First-principles data

When CaCrO4 (I41/amd) is measured, the volume is 13.89 Å³/atom (diffraction).
Q: What does PET-OMAD-S (machine-learned potential) give for chromatite (CaCrO4)?
A: The V/N is 13.5 Å³ per atom.

Q: What does PBEsol give for ScGaN2 (P3m1)?
A: The incompressibility is 157 GPa.

Task: estimate the PBE result for Al3N2P (P3m1) (on the lattice of Ga3N2P).
Answer: N(E) within ~0.2 eV of E_F 0.073 states/eV per atom

Q: What does LDA give for Sr4Cl7F (P-43m)?
A: The conduction-band effective mass is 0.43 m_0.

In the lab, Ag (P63/mmc) shows a volume of 17.81 Å³/atom (diffraction).
Q: What does SCC-DFTB (tight binding) give for hcp Ag (started as hcp)?
A: The V/N is 19.3 Å³ per atom.

Q: What does PBEsol give for In4As3Sb (I-42m)?
A: The elastic modulus C44 is 32.73 GPa, the Poisson's ratio (Hill) is 0.295, the empirically predicted hardness H_V is 3.718 GPa, the polycrystalline longitudinal sound velocity is 3.883 km s⁻¹, the aggregate shear-wave velocity V_S is 2.093 km s⁻¹ and the θ_D from elastic constants is 224.5 K.

Measurements on Rb2SnCl6 (Fm-3m) find a = 10.12 Å (K2PtCl6 type (J11)).
Task: estimate the r²SCAN result for vacancy-ordered double perovskite Rb2SnCl6.
Answer: lattice parameter a 10.15 Å, calculated density 3.186 g/cm3 and mean NN distance 2.701 Å

Q: What does PET-OMAD-S (machine-learned potential) give for zinc-blende GaP (F-43m) (+1.2% biaxial strain in the (001) plane)?
A: The strain energy E_s is 2.034 meV atom⁻¹ and the direction-averaged in-plane stress σ_ip (positive for tension) is 1.371 GPa.

Q: What does PET-OMat-S (machine-learned potential) give for D022 TiAl3 (I4/mmm)?
A: The lowest Γ-point phonon frequency excluding acoustic modes (imaginary reported as negative) is 200.1 cm⁻¹.

Experiment gives TiB2 (P6/mmm) a density of 4.45 g/cm³ (ceramic) and a = 3.028, c = 3.228 Å.
Task: estimate the PBEsol result for AlB2-type TiB2.
Answer: calculated density 4.588 g/cm3, mean NN distance 1.949 Å, lattice parameter a 3.019 Å, lattice constant c 3.186 Å and average nearest-neighbor distance at the 12-coordinate Ti site 2.361 Å

Q: What does PBEsol give for SnSi3 (R3m)?
A: The G_H is 44.34 GPa, the Hill Young's modulus E_H is 110.8 GPa, the elastic modulus C11 is 134.9 GPa, the elastic modulus C12 is 45.31 GPa, the elastic modulus C13 is 36.96 GPa and the elastic modulus C33 is 155.4 GPa.

Experiment gives SnTe (Fm-3m) a shear modulus of 20.8 GPa (isotropic average of measured elastic constants), a Young's modulus of 51.2 GPa (ultrasonic pulse echo), a C11 of 109.3 GPa (298 K), a C12 of 2.1 GPa (298 K), a C44 of 11.72 GPa (298 K) and a Poisson's ratio of 0.3 (ultrasonic pulse echo).
Task: estimate the PBEsol result for rocksalt SnTe (Fm-3m).
Answer: G_H 30.82 GPa, Hill Young's modulus E_H 75.96 GPa, elastic modulus C11 137.5 GPa, elastic modulus C12 2.20 GPa, elastic modulus C44 17.06 GPa and Poisson's ratio (Hill) 0.232

Task: estimate the r²SCAN result for A15 Nb3Ir (remark: without LO-TO splitting).
Answer: top zone-centre optical mode 296 cm⁻¹

As measured, TaC (B1, Fm-3m) at ambient pressure has a C11 of 595 GPa (single crystal, ultrasonics) and a C12 of 150 GPa (single crystal, neutron data). As measured, TaC (Fm-3m) at ambient pressure has a shear modulus of 221 GPa and a Young's modulus of 560 GPa.
Q: What does LDA give for cubic TaC (at 5 GPa)?
A: The N(E) within ~0.2 eV of E_F is 0.305 states/eV per atom, the mean Fermi speed is 9.735 10⁵ m/s, the G_H is 244.2 GPa, the Hill Young's modulus E_H is 603.4 GPa, the elastic modulus C11 is 853.1 GPa and the elastic modulus C12 is 143.9 GPa.

Task: estimate the revPBE result for VH2 (Fm-3m) (on the lattice of NbH2).
Answer: magnetic moment 0.00 μB per atom

Task: estimate the optB88-vdW result for LaPd2Pb (P4/mmm).
Answer: V/N 23.2 Å³ per atom

Task: estimate the PBEsol result for PtCu3 (Pm-3m) (at 3 GPa).
Answer: V/N 12.2 Å³ per atom

Q: What does PBEsol give for HfWN (P3m1) (remark: without LO-TO splitting)?
A: The top zone-centre optical mode is 577 cm⁻¹.

Task: estimate the SCAN result for ScC2 (P6/mmm).
Answer: V/N 8.4 Å³ per atom

Q: What does PBE+SOC give for MoVC2 (P-3m1)?
A: The computed band gap is 0.00 eV.

Q: What does r²SCAN give for fcc Au (+1.5% biaxial strain in the (110) plane) (remark: doubtful)?
A: The strain energy E_s is 2.934 meV atom⁻¹.

Task: estimate the PBE result for WMoN (I-4m2).
Answer: N(E) within ~0.2 eV of E_F 0.641 states/eV per atom

Task: estimate the LDA result for LuZnSn (F-43m) (on the lattice of LuAuSn) (remark: without LO-TO splitting).
Answer: top zone-centre optical mode 163 cm⁻¹

Measurements on unstrained ZrB2 (P6/mmm) find a volume of 10.18 Å³/atom (diffraction).
Q: What does r²SCAN give for AlB2-type ZrB2 (P6/mmm) (-0.8% biaxial strain in the (11-20) plane)?
A: The V/N is 10.1 Å³ per atom.